DFT results

In2ZnGeO6 (space group R3), cadmium substitutional on indium (Cd_In) (site 1 of 2), substituted fraction x = 1/8
functional: HSE06
remark: doubtful: the run may have ended in a false, metastable or unconverged electronic or spin state
calculated widest gap near the Fermi level: 2.618 eV
calculated gap between filled and empty levels: 0.000 eV
largest spin moment on one atom: 0.141 μB

Mg3V2O8 (space group R-3m), Sn substituting for V, 1 in 4
functional: HSE06
calculated widest gap near the Fermi level: 3.649 eV
calculated gap between filled and empty levels: 0.000 eV
net spin moment of the cell: 1 μB
largest spin moment on one atom: 0.289 μB
lab value: undoped Mg3V2O8 (Cmce): optical gap 3.85 eV (fundamental absorption boundary, optical absorption)

Cd3Mg3STe5 (space group P3m1)
functional: vdW-DF-cx
calculated widest gap near the Fermi level: 0.571 eV
calculated gap between filled and empty levels: 0.571 eV

Sn2HfS6 (space group P-3m1), neutral hafnium-site vacancy (V_Hf), 36-atom supercell
functional: HSE06+D3(BJ)
remark: doubtful: the moment doesn't fit the electron count, so bands are partly filled on this k-mesh
calculated widest gap near the Fermi level: 0.420 eV
calculated gap between filled and empty levels: 0.000 eV
net spin moment of the cell: 2.994 μB
largest spin moment on one atom: 0.333 μB

Li3BiO4 (space group P2/c), neutral O vacancy (5-fold site), 32-atom cell
functional: PBEsol
remark: doubtful
calculated widest gap near the Fermi level: 0.891 eV

Pb5S2Te3 (space group R-3m), antimony substitutional on lead (Sb_Pb) (site 1 of 3), substituted fraction x = 1/20
functional: HSE06
calculated widest gap near the Fermi level: 0.913 eV
calculated gap between filled and empty levels: 0.000 eV

BaAgTeF (space group P4/nmm), Li substituting for Ag, 1 in 8
functional: HSE06
calculated widest gap near the Fermi level: 2.570 eV
calculated gap between filled and empty levels: 2.570 eV

Al2In4P5Sb (space group P1), arsenic substitutional on phosphorus (As_P) (site 5 of 5), substituted fraction x = 1/10
functional: TPSSh
calculated widest gap near the Fermi level: 1.177 eV
calculated gap between filled and empty levels: 1.177 eV

barium divanadate (space group C2/m)
functional: B3LYP
calculated widest gap near the Fermi level: 5.154 eV
calculated gap between filled and empty levels: 5.154 eV
lab value: Ba2V2O7 (P-1): band gap 3.09 eV (powder, UV-visible absorption edge)

Cd5SSe4 (space group I-4m2)
functional: HSE06
calculated widest gap near the Fermi level: 1.587 eV
calculated gap between filled and empty levels: 1.587 eV

Cd2HgSe3 (space group R3)
functional: SCAN0
calculated widest gap near the Fermi level: 1.645 eV
calculated gap between filled and empty levels: 1.645 eV

sulfur(VI) oxide (space group P21/c), selenium substitutional on oxygen (Se_O) (site 2 of 3), substituted fraction x = 1/24
functional: TASK
calculated widest gap near the Fermi level: 4.592 eV
calculated gap between filled and empty levels: 4.592 eV